| Crystal | Symmetry | Case | Method | Volume [Å³/atom] | observed |
|---|---|---|---|---|---|
| C | Fd-3m | - | PBEsol | 6 | volume 5.67 Å³/atom (313 K, diffraction) |
| antifluorite Rb2Te | Fm-3m | -3% uniaxial strain along [001] | PBE | 52 | - |
| HfNbC2 | P4/mmm | - | PET-OMAD-S (machine-learned potential) | 12 | - |
| GeSiC2 | R3m | +2.4% biaxial strain in the (0001) plane | SCAN | 12 | - |
| K4ClF3 | Pm-3m | - | LDA | 21 | - |
| AuLi3 | Fm-3m | +3% uniaxial strain parallel to [001] | PET-OMAD-S (machine-learned potential) | 15 | unstrained AuLi3 (Fm-3m): volume 15.64 Å³/atom (diffraction) |
| Zn2SSe | P3m1 | (0001) biaxial strain, ε = -1.5% | Stillinger-Weber (force field) | 21 | - |
| HfSTe | F-43m | - | PET-OMAD-S (machine-learned potential) | 27 | - |
| TiMoC2 | R-3m | - | optB88-vdW | 10 | - |
| rock-salt NaCl | - | - | PET-OMAD-S (machine-learned potential) | 22 | volume 22.43 Å³/atom (298 K, diffraction) |
| L12 Pt3Lu | - | - | PBEsol | 16 | volume 16.33 Å³/atom (diffraction) |
| beta-cristobalite SiO2 | I-42d | (110) biaxial strain, ε = -3% | PET-OMAD-S (machine-learned potential) | 14 | unstrained SiO2 (P3221): volume 12.55 Å³/atom (diffraction) |
| D022 Al3Nb | - | - | PET-OMAD-S (machine-learned potential) | 16 | - |
| Pd | Fm-3m | (001) biaxial strain, ε = +1.5% | PBEsol | 15 | unstrained Pd (Fm-3m): volume 14.71 Å³/atom (diffraction) |
| beta-AgI | - | at p = 2 GPa | r2SCAN | 33 | AgI (P63mc) at ambient pressure: volume 34.03 Å³/atom (diffraction) |
| ZnCdSe2 | P-4m2 | at p = 2 GPa | Stillinger-Weber (force field) | 24 | - |
| bcc Mo | - | at p = 5 GPa | PBEsol | 15 | Mo (Im-3m) at ambient pressure: volume 15.58 Å³/atom (diffraction) |
| Al3N2As | P3m1 | - | PBEsol | 14 | - |
| WSi3C4 | P3m1 | - | rSCAN | 11 | - |
| Al3GaAs4 | R3m | - | GFN1-xTB (tight binding) | 22 | - |
| Li3Sb | Fm-3m | - | PBEsol | 17 | volume 17.64 Å³/atom (diffraction) |
| arsenopyrite-type OsAsS | - | - | PBEsol | 16 | - |
| GeC | R-3m | +1% uniaxial strain parallel to [1-100] | PBEsol | 12 | - |
| AlPbGeH | P3m1 | - | PET-OMAD-S (machine-learned potential) | 19 | - |